Calculated properties

| Formula | Space group | Case | observed | Theory | V/N [Å³/atom] |
|---|---|---|---|---|---|
| γ-trisilicon tetranitride | - | - | Si3N4 (P63/m): volume = 10.39 Å³/atom (200 K, diffraction) | PBE+D3 | 8.4 |
| AlCoIrTa | P4mm | - | - | PBE | 14.0 |
| CdTe2Zn | Cm | +1.5% isotropic strain within the (001) plane | - | bond-order (force field) | 31.1 |
| FeO4SiTl | P2_13 | - | - | PBE+U | 18.2 |
| RuCo2NiSi8 | P4/mmm | at 8 GPa | - | r2SCAN | 12.7 |
| Al3Cu | C2/m | - | - | r2SCAN | 14.7 |
| CuPt-ordered AsGa2P | - | +0.75% isotropic strain within the (11-20) plane | - | PBEsol | 21.6 |
| monoclinic barium bismuth oxide | C2/m | - | volume = 16.51 Å³/atom (diffraction) | vdW-DF2 | 18.6 |
| S3Se4TeW4 | Cm | - | - | rev-vdW-DF2 | 20.3 |
| O4SnZr | Pnc2 | - | - | r2SCAN | 12.2 |
| Co7W | Pmm2 | +1.5% isotropic strain within the (100) plane | - | PET-OMat-S (machine-learned potential) | 11.6 |
| GeMgO4Zn | Imma | uniaxially strained by +2% along [100] | - | MACE-MPA-0 (machine-learned potential) | 11.1 |
| In7N8Sc | C2/m | - | - | GFN1-xTB (tight binding) | 11.5 |
| chalcopyrite zinc silicon diarsenide | - | - | - | PBE+D3 | 21.6 |
| vacancy-ordered double perovskite cesium hexaiodostannate(IV) | - | +0.5% isotropic strain within the (110) plane | unstrained Cs2SnI6 (Fm-3m): volume = 43.67 Å³/atom (293 K, diffraction) | PBE | 48.8 |
| zinc telluride | P6_3mc | - | ZnTe (F-43m): volume = 28.22 Å³/atom (diffraction) | MACE-MPA-0 (machine-learned potential) | 29.9 |
| CaC2-type lutetium dicarbide | - | - | - | PET-OMAD-S (machine-learned potential) | 12.2 |
| Ge3Si5 | Cm | +1% uniaxial strain along [100] | - | PET-OMAD-S (machine-learned potential) | 21.0 |
| θ-TaN | P-6m2 | - | volume = 10.78 Å³/atom (diffraction) | PBEsol | 10.7 |
| FePtPdNi | Pmmm | -2.4% biaxial strain in the (010) plane | - | EAM (force field) | 12.7 |
| AlW2 | P4_2/mnm | -0.5% isotropic strain within the (110) plane | - | PET-OMat-S (machine-learned potential) | 15.3 |
| BaClF | F-43m | under 4 GPa | BaClF (P4/nmm) at ambient pressure: volume = 23.56 Å³/atom (diffraction) | PBE | 25.5 |
| BaO2STi | P4/mmm | - | - | r2SCAN | 16.2 |
| Li2NbO6V | R3 | - | - | r2SCAN | 10.0 |